DFT results

B2 AuZn (Pm3̄m) / LDA / formation energy: -0.2 eV/atom; vs experimental value: formation enthalpy = -0.239 eV/atom (298 K)
fcc Ag / GGA-PBE / density of electronic states g(E) within roughly 0.4 eV on either side of the Fermi level: 0.301 states/eV per atom
TaNbSi (P3m1) / PET-OMAD-S (machine-learned potential) / atomic volume: 17 Å³/atom
BPSe₄ (I4̄) / GGA-PBEsol / atomic volume: 22 Å³/atom
α-Zr₂N₂S / PET-MAD-S 1.6 (machine-learned potential) / atomic volume: 15 Å³/atom; vs experimental value: volume = 14.43 Å³/atom (diffraction)
cubic BAs (F-43m), +1.2% uniaxial strain along [111] / GW (G0W0@PBE) / theoretical lowest direct band-gap energy E_dir: 3.895 eV; vs experimental value: unstrained BAs (zinc blende, F-43m): smallest direct gap = 4.12 eV (300 K, spectroscopic ellipsometry)
TaWMoC₂ (R3m) / LDA / density of electronic states g(E) within roughly 0.2 eV on either side of the Fermi level: 0.526 states/eV per atom
BN (Fmm2) / vdW-DF-cx / atomic volume: 9 Å³/atom; vs experimental value: BN (F-43m): volume = 5.91 Å³/atom (diffraction)
zinc-blende CdTe, -1% biaxial strain parallel to (110) / PET-OMAD-S (machine-learned potential) / E(ε) − E(0): 1.348 meV atom⁻¹ / mean in-plane stress σ∥ (positive = tensile): -0.638 GPa
hcp Mg (P6₃/mmc) / r²SCAN / ρab (phonon-limited, 300 K): 4.324 uOhm cm / ρph(300 K) along c: 3.861 uOhm cm / electron-phonon coupling strength λ: 0.229 / electronic MFP λe (T = 300 K): 26.93 nm; vs experimental value: resistivity = 4.48 μΩ cm (hcp, in the basal plane, 298 K), resistivity = 3.9 μΩ cm (hcp, along c, 293 K), electron–phonon coupling constant = 0.29 (hcp, tunnelling, proximity tunnel effect)
beta-MgPd3 (Pm-3m) / GGA-PBEsol / electron-phonon coupling strength λ: 0.284 / electronic MFP λe (T = 300 K): 12.13 nm
calcite CaCO3 (R-3c), -0.8% biaxial strain in the (0001) plane / GGA-PBEsol / lowest optical phonon frequency at Γ (imaginary shown as negative): 94.32 cm^-1
face-centered cubic Ir / GGA-PBEsol / unit-cell parameter a: 3.834 Å / density: 22.65 g/cm3 / mean nearest-neighbor separation: 2.711 Å / smallest first-neighbour distance of iridium: 2.711 Å / maximum distance from Ir to its first-shell neighbors: 2.711 Å; vs experimental value: a = 3.84 Å, density = 22.55 g/cm³ (299 K, X-ray)
InAuPdSn (P3m1) / SevenNet-l3i5 (machine-learned potential) / VRH shear modulus G: 15.46 GPa / polycrystalline Young's modulus (Hill): 43.58 GPa / second-order elastic constant C11: 93.44 GPa / second-order elastic constant C12: 76.13 GPa / second-order elastic constant C13: 65.45 GPa / second-order elastic constant C33: 127.0 GPa
ordered YSb₀.₅P₀.₅ (P4/mmm) / GGA-PBEsol / atomic volume: 25 Å³/atom
sphalerite-type CdSe, +2.4% biaxial strain parallel to (001) / GW (G0W0@PBE) / theoretical band gap Eg: 1.1 eV; vs experimental value: unstrained CdSe (zincblende, F-43m): band gap = 1.7 eV (300 K)